{"compound": "AcCuAs2", "space_group": "Imm2", "system": "(130) slab", "method": "r2SCAN+rVV10", "work function [eV]": 3.55}
{"compound": "In7AlAs8", "space_group": "P-42m", "method": "the study of doping limits (r2SCAN+rVV10, against HSE06's band edges)", "p-type doping limit above the valence-band top [eV]": -0.46, "n-type doping limit below the conduction-band bottom [eV]": -1.01}
{"compound": "Hf2(CN2)N2", "space_group": "P-3m1", "method": "the study of doping limits (r2SCAN, against HSE06's band edges)", "p-type doping limit above the valence-band top [eV]": 0.69, "n-type doping limit below the conduction-band bottom [eV]": 0.56, "higher doping limit [eV]": 0.69}
{"compound": "Ba2Pt", "space_group": "Pnma", "method": "DFT (r2SCAN)", "net moment [μB per atom]": 0.00}
{"compound": "Ta2Co3Rh3", "space_group": "Im-3m", "method": "DFT (r2SCAN)", "largest atomic moment [μB]": 1.41, "magnetisation [T]": 0.36, "size of the spin polarisation at Fermi level [%]": 46, "lead of parallel spins over the best other order [meV per magnetic atom]": 6}
{"compound": "Ni6IrPd", "space_group": "Fm-3m", "method": "DFT (r2SCAN)", "energy of formation [eV per atom]": 0.02}
{"compound": "Tb4Zr2N5", "space_group": "P-3m1", "method": "DFT (r2SCAN)", "remark": "4f moments left out; the magnetic order is undecided", "net moment [μB per atom]": 0.09}
{"compound": "SnMoO4F2", "space_group": "P21/m", "method": "r2SCAN+rVV10", "theoretical band gap [eV]": 3.14}
{"compound": "Hf2Zr6N", "space_group": "P-3m1", "method": "DFT (r2SCAN)", "bulk modulus [GPa]": 112}
{"compound": "2H-WSeS", "space_group": "P63mc", "method": "optB86b-vdW", "barrier to sliding [meV/Å²]": 2.92, "barrier to sliding, at the harder gap if there are two [meV/Å²]": 2.92}
{"compound": "CeCoO4", "space_group": "I41/a", "method": "r2SCAN+U", "energy of formation [eV per atom]": -2.17}
{"compound": "Sc2Zr3C4Cl2", "space_group": "P-3m1", "method": "DFT (r2SCAN)", "theoretical band gap [eV]": 0.00}
{"compound": "In2Si9C9O4", "space_group": "P3m1", "system": "without spin polarization", "method": "r2SCAN+rVV10", "energy of formation [eV per atom]": -0.71}
{"compound": "Re6C3N", "space_group": "P-6m2", "system": "rich: C", "method": "DFT (r2SCAN)", "surface energy of the lowest termination of the easiest face at the C-rich limit [J/m²]": 1.00, "work function of the lowest termination of the easiest face at the C-rich limit [eV]": 7.43}
{"compound": "AcNi2As2", "space_group": "Pnma", "system": "(010) slab, without spin polarization", "method": "DFT (r2SCAN)", "work function [eV]": 3.82}
{"compound": "Cs3KAu2Br2", "space_group": "P4/mmm", "method": "hybrid DFT (HSE06)", "theoretical least direct gap [eV]": 1.55, "theoretical band gap with spin-orbit coupling [eV]": 0.51}
{"compound": "Au2Al3Pb", "space_group": "P-3m1", "method": "DFT (r2SCAN)", "shear modulus [GPa]": 24, "Young's modulus [GPa]": 66}
{"compound": "Ca2LaGa3ZrSi2O14", "space_group": "C2", "method": "hybrid DFT (HSE06)", "static permittivity": 18.2}
{"compound": "Lu2CuAl3", "space_group": "R-3m", "method": "DFT (r2SCAN)", "bulk modulus [GPa]": 94}
{"compound": "BaCaGeO4", "space_group": "Pnma", "method": "r2SCAN+rVV10", "density [g/cm³]": 4.40, "energy above competing phases [meV/atom]": 30, "cohesive energy [eV/atom]": 5.61}
{"compound": "Y4Zr5W2C8", "space_group": "P2/m", "method": "DFT (r2SCAN)", "net moment [μB per atom]": 0.00}
{"compound": "Zr16Si4C5N15", "space_group": "P3m1", "method": "DFT (r2SCAN)", "shear modulus [GPa]": 176, "Young's modulus [GPa]": 426}
{"compound": "Fe4Pt3Au", "space_group": "P4/mmm", "system": "(201) slab", "method": "DFT (r2SCAN)", "surface energy [J/m²]": 1.79}
{"compound": "Cs4Bi2O5", "space_group": "Cmcm", "method": "r2SCAN+rVV10", "energy of formation [eV per atom]": -1.48}
{"compound": "Ac3MgIr", "space_group": "Pnma", "method": "r2SCAN+rVV10", "bulk modulus [GPa]": 35}
{"compound": "Nb5S4", "space_group": "I4/m", "method": "DFT (r2SCAN)", "shear modulus [GPa]": 66, "Young's modulus [GPa]": 171}
{"compound": "VWSb", "space_group": "P4/nmm", "method": "DFT (r2SCAN)", "density [g/cm³]": 10.40, "energy above competing phases [meV/atom]": 131, "cohesive energy [eV/atom]": 5.11, "states at Fermi level [per eV per atom]": 0.45}
{"compound": "KLaTiO4", "space_group": "P4/nmm", "method": "DFT (r2SCAN)", "volume [Å³ per atom]": 14.2, "expt.": "volume 14.20 Å³/atom (298 K, diffraction)"}
{"compound": "Ac2Au", "space_group": "Pnma", "system": "(210) slab", "method": "DFT (r2SCAN)", "work function [eV]": 2.88}
{"compound": "LiMg3Be12HPo8Te8", "space_group": "P1", "system": "without spin polarization", "method": "r2SCAN+rVV10", "volume [Å³ per atom]": 25.5}
{"compound": "Mg2ZnBeTe4", "space_group": "Pc", "method": "hybrid DFT (HSE06)", "theoretical least direct gap [eV]": 3.20}
{"compound": "Ba4Ce2BiNbO12", "space_group": "R-3", "system": "(01-18) slab", "method": "DFT (r2SCAN)", "surface energy [J/m²]": 0.75}